Relaxed structures from a DFT study of interstitial Ni in Si2CN4 (Aea2)

They can include metastable forms and reference structures, such as a clean host or a free molecule. Learned potentials proposed many of the starting structures, and made any amorphous part.

A periodic cell (C12N48NiSi24, charge -3, net moment 1 μB), relaxed in DD-RSH-CAM with forces of up to 0.17 eV/Å left:
85
Lattice="10.9346 0 0 5.4673 -6.963 -7.2743 5.4673 6.963 -7.2743" pbc="T T T"
C 16.308 0.027 -14.37
C 10.892 0.019 -14.285
N 13.952 -1.16 -11.877
N 19.29 -1.219 -11.898
C 13.728 0.016 -11.894
C 19.138 -0.039 -11.891
N 13.504 1.191 -11.881
N 18.989 1.142 -11.832
Si 7.626 -4.158 -9.666
Si 15.829 -2.854 -9.66
Si 10.378 -2.788 -9.661
Si 16.919 2.799 -9.673
Si 11.531 2.871 -9.662
Si 8.729 4.117 -9.674
Si 14.254 4.309 -9.701
Si 13.137 -4.172 -9.61
N 16.261 -1.204 -9.544
N 10.641 -1.117 -9.49
C 10.93 0.043 -9.495
C 16.413 -0.025 -9.479
N 11.19 1.206 -9.492
N 16.592 1.154 -9.393
N 17.068 -3.774 -8.879
N 11.611 -3.696 -8.906
N 8.864 -3.204 -8.921
N 14.325 -3.108 -8.872
N 7.503 3.178 -8.906
N 13.016 3.277 -8.907
N 10.234 3.75 -8.914
N 15.73 3.767 -8.905
Si 11.461 -4.155 -7.263
Si 5.938 -4.107 -7.206
Si 8.726 -2.838 -7.244
Si 14.056 -2.626 -7.171
Si 13.115 2.713 -7.212
Si 7.664 2.82 -7.233
Si 15.852 4.139 -7.242
Si 10.398 4.161 -7.244
N 10.628 5.821 -7.114
N 5.604 -5.762 -6.961
N 11.006 -5.763 -7.021
N 8.375 -1.182 -7.042
C 8.195 -0.005 -7.044
N 7.999 1.172 -7.017
N 5.263 5.8 -7.002
N 13.5 -1.174 -6.763
N 13.263 1.151 -6.82
N 12.967 -3.865 -6.499
N 7.48 -3.753 -6.48
N 10.221 -3.228 -6.522
N 15.661 -3.118 -6.484
N 6.171 3.22 -6.474
N 11.638 3.324 -6.477
N 14.376 3.724 -6.484
N 8.889 3.76 -6.481
C 12.882 -0.05 -6.376
C 11.768 -0.091 -5.393
Si 10.543 -2.73 -4.891
Si 11.472 2.673 -4.879
Si 13.136 -4.186 -4.836
Si 7.733 -4.094 -4.806
Si 4.924 -2.796 -4.819
N 11.178 -1.208 -4.83
N 11.189 1.029 -4.818
Si 5.998 2.836 -4.801
Si 8.749 4.115 -4.796
Si 14.174 4.094 -4.83
C 5.441 0.018 -4.594
N 5.646 1.19 -4.624
N 5.239 -1.155 -4.523
N 11.637 -3.843 -4.066
N 6.204 -3.713 -4.065
N 3.439 -3.247 -4.053
N 8.984 -3.143 -4.103
N 12.954 3.177 -4.05
N 4.754 3.769 -4.052
N 7.486 3.225 -4.039
N 10.225 3.644 -4.044
Ni 10.051 -0.107 -3.679
C 8.643 0.35 -2.531
N 8.752 -0.988 -2.42
N 2.904 -1.197 -2.193
C 2.706 -0.021 -2.195
N 2.511 1.156 -2.137
N 7.787 1.152 -2

A periodic cell (C12N48NiSi24, charge -3, net moment 3 μB), relaxed in DD-RSH-CAM with forces of up to 0.13 eV/Å left:
85
Lattice="10.9346 0 0 5.4673 -6.963 -7.2743 5.4673 6.963 -7.2743" pbc="T T T"
C 16.292 0.032 -14.355
C 10.922 0.017 -14.287
N 13.916 -1.156 -11.884
N 19.382 -1.193 -11.918
C 13.743 0.03 -11.895
C 19.153 -0.025 -11.891
N 13.57 1.214 -11.877
N 18.929 1.142 -11.807
Si 7.646 -4.141 -9.677
Si 10.417 -2.838 -9.663
Si 11.514 2.818 -9.664
Si 16.918 2.836 -9.681
Si 8.744 4.124 -9.681
Si 13.185 -4.236 -9.613
Si 15.833 -2.829 -9.646
Si 14.171 4.257 -9.631
N 10.699 -1.176 -9.474
N 16.251 -1.179 -9.516
C 10.908 -0.002 -9.503
C 16.41 0.003 -9.493
N 11.083 1.176 -9.518
N 16.594 1.182 -9.448
N 11.642 -3.755 -8.913
N 17.088 -3.757 -8.887
N 8.896 -3.225 -8.916
N 14.332 -3.115 -8.868
N 13.024 3.105 -8.924
N 7.505 3.201 -8.912
N 10.248 3.754 -8.921
N 15.723 3.792 -8.912
Si 11.481 -4.164 -7.257
Si 10.413 4.176 -7.259
Si 5.958 -4.105 -7.211
Si 8.75 -2.838 -7.247
Si 14.067 -2.644 -7.167
Si 13.133 2.679 -7.214
Si 7.678 2.828 -7.244
Si 15.862 4.144 -7.245
N 8.387 -1.181 -7.071
C 8.201 -0.005 -7.079
N 10.566 5.836 -7.081
N 5.639 -5.765 -6.983
N 11.013 -5.763 -7.014
N 8.007 1.172 -7.045
N 5.299 5.797 -6.99
N 13.287 1.116 -6.806
N 13.489 -1.208 -6.713
N 12.982 -3.874 -6.49
N 7.497 -3.741 -6.475
N 10.242 -3.218 -6.513
N 15.675 -3.13 -6.481
N 6.187 3.218 -6.481
N 11.68 3.373 -6.502
N 14.396 3.697 -6.486
N 8.911 3.751 -6.483
C 12.89 -0.07 -6.353
C 11.758 -0.057 -5.385
Si 10.519 -2.679 -4.878
N 11.244 1.132 -4.887
Si 11.514 2.77 -4.902
Si 13.134 -4.177 -4.826
Si 7.749 -4.074 -4.796
Si 4.941 -2.806 -4.817
N 11.025 -1.1 -4.839
Si 6.028 2.823 -4.809
Si 8.756 4.126 -4.802
Si 14.219 4.111 -4.841
C 5.468 0.006 -4.603
N 5.676 1.178 -4.628
N 5.262 -1.166 -4.541
N 11.644 -3.768 -4.066
N 6.209 -3.737 -4.063
N 3.453 -3.252 -4.056
N 8.968 -3.077 -4.078
N 4.784 3.749 -4.057
N 7.521 3.201 -4.049
N 12.974 3.239 -4.05
N 10.242 3.675 -4.04
Ni 9.852 0.263 -3.895
C 8.461 -0.004 -2.501
N 2.921 -1.187 -2.214
C 2.712 -0.013 -2.23
N 2.5 1.161 -2.193
N 7.966 1.134 -2.033
N 8.203 -1.172 -1.941

A periodic cell (C12N48NiSi24, charge +1, atomic moments summing to 1 μB), relaxed in r2SCAN:
85
Lattice="10.9346 0 0 5.4673 -6.963 -7.2743 5.4673 6.963 -7.2743" pbc="T T T"
C 11.019 -0.061 -14.28
C 16.319 0.032 -14.311
Ni 11.169 -1.222 -11.976
C 13.461 -0.055 -11.954
N 13.301 -1.281 -11.936
N 19.749 -1.102 -11.912
C 19.253 0.021 -11.921
N 13.625 1.137 -11.915
N 18.823 1.141 -11.879
N 11.611 3.012 -11.385
N 10.918 -1.225 -9.873
Si 13.128 -4.177 -9.686
Si 7.647 -4.081 -9.743
Si 10.405 -2.876 -9.737
Si 15.824 -2.747 -9.71
Si 11.449 2.773 -9.681
Si 16.905 2.887 -9.715
Si 14.157 4.145 -9.694
Si 8.727 4.169 -9.733
C 10.985 -0.032 -9.588
C 16.343 0.073 -9.468
N 16.507 1.267 -9.452
N 16.173 -1.121 -9.427
N 11.068 1.137 -9.321
N 17.067 -3.731 -8.989
N 14.32 -3.154 -8.962
N 8.883 -3.128 -8.973
N 12.974 3.12 -8.953
N 7.488 3.235 -8.97
N 10.235 3.781 -8.969
N 15.703 3.874 -8.953
N 11.607 -3.79 -8.944
Si 5.996 -4.174 -7.336
Si 11.423 -4.128 -7.265
Si 8.697 -2.81 -7.282
Si 14.187 -2.837 -7.272
Si 7.66 2.802 -7.316
Si 13.106 2.798 -7.265
Si 15.876 4.112 -7.262
Si 10.364 4.166 -7.29
N 5.679 -5.856 -7.238
C 8.178 -0.009 -7.086
N 8.121 1.193 -7.116
N 10.992 -5.734 -6.984
N 8.24 -1.212 -7.006
N 13.893 -1.2 -6.961
C 13.672 -0.012 -6.984
N 10.699 5.799 -7.021
N 13.453 1.175 -6.943
N 5.446 5.699 -6.739
N 6.126 3.063 -6.55
N 14.334 3.796 -6.551
N 7.504 -3.84 -6.549
N 12.95 -3.792 -6.534
N 15.69 -3.297 -6.536
N 10.226 -3.11 -6.539
N 11.588 3.209 -6.539
N 8.842 3.797 -6.543
Si 7.686 -4.19 -4.864
Si 13.086 -4.145 -4.86
Si 4.944 -2.948 -4.863
Si 10.366 -2.744 -4.858
Si 5.987 2.661 -4.875
Si 11.399 2.911 -4.858
Si 8.619 4.127 -4.87
Si 14.209 4.155 -4.883
N 5.409 -1.351 -4.601
N 10.668 -1.098 -4.594
C 5.509 -0.152 -4.634
C 10.861 0.095 -4.59
N 5.616 1.049 -4.604
N 11.049 1.288 -4.524
N 11.596 -3.71 -4.113
N 3.419 -3.247 -4.114
N 8.862 -3.18 -4.102
N 7.494 3.054 -4.11
N 12.913 3.337 -4.119
N 4.76 3.646 -4.13
N 10.172 3.916 -4.131
N 2.928 -1.142 -2.272
C 2.749 0.052 -2.306
N 2.575 1.248 -2.296
N 8.237 -1.217 -2.149
C 8.14 -0.016 -2.136
N 8.037 1.183 -2.048

A periodic cell (C12N48NiSi24, charge -1, atomic moments summing to 0.7 μB), relaxed in r2SCAN:
85
Lattice="10.9346 0 0 5.4673 -6.963 -7.2743 5.4673 6.963 -7.2743" pbc="T T T"
C 16.387 -0.008 -14.31
N 13.815 -1.216 -11.871
N 19.374 -1.162 -11.883
C 13.661 -0.021 -11.881
C 19.16 0.023 -11.893
N 13.521 1.175 -11.814
N 18.935 1.205 -11.827
Si 7.692 -4.206 -9.73
Si 13.13 -4.165 -9.702
Si 15.89 -2.88 -9.694
Si 10.388 -2.845 -9.701
Si 11.452 2.801 -9.708
Si 16.932 2.786 -9.712
Si 14.198 4.117 -9.707
Si 8.724 4.178 -9.701
C 16.426 -0.052 -9.483
C 10.93 -0.023 -9.471
N 16.575 1.146 -9.477
N 10.787 -1.22 -9.436
N 16.279 -1.249 -9.431
N 11.076 1.173 -9.441
N 17.088 -3.882 -8.957
N 11.616 -3.804 -8.95
N 8.87 -3.178 -8.955
N 14.357 -3.205 -8.955
N 7.52 3.137 -8.972
N 12.971 3.158 -8.962
N 15.703 3.734 -8.957
N 10.241 3.764 -8.957
Ni 6.878 6.051 -8.2
Si 5.951 -4.223 -7.26
Si 11.46 -4.152 -7.273
Si 8.699 -2.857 -7.279
Si 14.202 -2.819 -7.283
Si 7.662 2.791 -7.288
Si 13.142 2.826 -7.28
Si 10.391 4.134 -7.289
Si 15.889 4.177 -7.285
C 5.705 -6.903 -7.211
N 13.779 -1.196 -7.059
C 13.65 0.002 -7.059
N 11.087 -5.777 -6.993
N 8.294 -1.238 -6.974
C 8.174 -0.038 -7.035
N 8.054 1.162 -7.033
N 13.516 1.2 -7.007
N 5.366 5.776 -7.012
N 10.761 5.76 -7.005
N 5.357 -5.743 -6.82
N 7.501 -3.855 -6.537
N 12.977 -3.784 -6.529
N 10.232 -3.184 -6.535
N 15.731 -3.113 -6.547
N 6.144 3.14 -6.539
N 11.619 3.177 -6.542
N 8.885 3.752 -6.527
N 14.358 3.797 -6.541
Si 7.654 -4.175 -4.857
Si 13.133 -4.135 -4.851
Si 4.933 -2.818 -4.858
Si 10.386 -2.82 -4.858
Si 5.989 2.803 -4.861
Si 11.473 2.828 -4.863
Si 8.724 4.12 -4.854
Si 14.206 4.161 -4.866
N 10.745 -1.19 -4.599
C 5.474 -0.014 -4.587
C 10.938 0.001 -4.628
N 5.646 1.176 -4.591
N 11.124 1.191 -4.612
N 5.327 -1.209 -4.53
N 6.142 -3.806 -4.109
N 11.609 -3.782 -4.109
N 3.414 -3.165 -4.111
N 8.871 -3.19 -4.114
N 7.504 3.161 -4.103
N 12.957 3.247 -4.112
N 4.774 3.766 -4.105
N 10.235 3.761 -4.104
N 2.823 1.19 -2.475
N 8.377 -1.216 -2.157
C 8.204 -0.024 -2.194
N 8.024 1.168 -2.179
N 2.917 -1.188 -2.081
C 2.499 0.05 -2.038

A periodic cell (C12N48NiSi24, charge -3, atomic moments summing to 0.5 μB), relaxed in r2SCAN with forces of up to 0.14 eV/Å left:
85
Lattice="10.9346 0 0 5.4673 -6.963 -7.2743 5.4673 6.963 -7.2743" pbc="T T T"
C 16.446 -0.03 -14.262
Ni 11.833 0.158 -13.324
C 13.193 -0.321 -12.24
N 13.069 0.994 -12.105
C 19.172 0.029 -11.864
N 18.998 1.221 -11.874
N 19.329 -1.166 -11.771
N 14.006 -1.191 -11.74
Si 7.677 -4.131 -9.682
Si 15.869 -2.833 -9.699
Si 11.488 2.826 -9.683
Si 16.948 2.798 -9.687
Si 8.743 4.142 -9.67
Si 14.224 4.242 -9.651
Si 13.267 -4.342 -9.611
Si 10.461 -2.855 -9.644
C 16.503 -0.046 -9.518
N 16.683 1.142 -9.531
N 16.371 -1.238 -9.438
C 10.979 -0.02 -9.42
N 11.109 1.181 -9.41
N 10.835 -1.219 -9.342
N 17.099 -3.788 -8.967
N 11.656 -3.877 -8.932
N 8.907 -3.181 -8.927
N 14.343 -3.074 -8.95
N 7.531 3.168 -8.932
N 12.979 3.214 -8.933
N 15.719 3.662 -8.921
N 10.248 3.764 -8.92
Si 5.863 -4.242 -7.311
Si 11.484 -4.178 -7.256
Si 14.202 -2.772 -7.275
Si 13.182 2.879 -7.267
Si 15.884 4.31 -7.312
N 16.09 -5.733 -7.198
Si 8.676 -2.866 -7.246
Si 7.648 2.847 -7.239
Si 10.414 4.113 -7.24
N 16.206 5.961 -7.212
N 8.363 -1.203 -6.993
C 8.132 -0.017 -7.019
C 13.688 0.048 -7.023
N 7.898 1.17 -6.999
N 13.59 1.249 -7.029
N 10.796 5.743 -7.015
N 11.16 -5.803 -6.894
N 13.785 -1.152 -6.948
N 7.426 -3.824 -6.547
N 12.975 -3.73 -6.503
N 10.211 -3.241 -6.514
N 15.721 -3.08 -6.515
N 11.65 3.157 -6.502
N 6.178 3.331 -6.484
N 8.918 3.729 -6.49
N 14.382 3.837 -6.493
Si 7.599 -4.288 -4.87
Si 13.147 -4.11 -4.843
Si 10.336 -2.887 -4.828
Si 4.947 -2.781 -4.837
Si 11.499 2.781 -4.828
Si 6.037 2.866 -4.828
Si 8.728 4.138 -4.79
Si 14.24 4.171 -4.823
N 5.539 1.238 -4.718
N 10.653 -1.227 -4.607
C 10.93 -0.054 -4.621
C 5.435 0.041 -4.626
N 11.23 1.117 -4.613
N 5.299 -1.153 -4.5
N 6.129 -3.765 -4.076
N 11.63 -3.772 -4.089
N 8.847 -3.303 -4.074
N 3.42 -3.142 -4.08
N 13.016 3.184 -4.091
N 10.262 3.705 -4.083
N 4.81 3.806 -4.051
N 7.552 3.075 -4.046
C 2.755 0.003 -2.164
N 2.619 1.2 -2.173
N 2.912 -1.192 -2.117
N 8.574 -1.162 -1.957
N 8.365 1.175 -1.903
C 8.986 0.043 -1.508
C 10.1 0.097 -0.515
